Simulation summary

According to vdW-DF-C09, D019 MoRh3 (P63/mmc) has an electronic density of states near the Fermi level (within about 0.2 eV) of 0.823 states/eV per atom.
Experimentally, CaMn2P2 (P-3m1) has an ordered moment of 4.2 μB (for Mn, give or take 0.5, at a low temperature, by neutron diffraction, on a single crystal). According to r2SCAN+SOC, CaMn2P2 (P-3m1) (+1.5% uniaxial strain along [0001]) has an electronic density of states near the Fermi level (within about 0.2 eV) of 0.698 states/eV per atom, a maximum local spin moment of 3.053 μB and a highest atom-resolved orbital moment m_L in absolute value of 0.005 μB.
At the PBEsol level, LaNiZnGe (R3m, #160) shows an electronic density of states near the Fermi level (within about 0.2 eV) of 0.683 states/eV per atom, a mean carrier speed at the Fermi energy of 3.623 10⁵ m/s, an isotropic shear modulus μ (Hill approximation) of 33.76 GPa, an E_Hill of 89.83 GPa, a second-order elastic constant C11 of 159.2 GPa and a second-order elastic constant C12 of 83.03 GPa.
At the OFR2 level, WMoSn (I4/mmm, #139) (pressurized to 1.5 GPa) shows an electronic density of states near the Fermi level (within about 0.2 eV) of 0.313 states/eV per atom.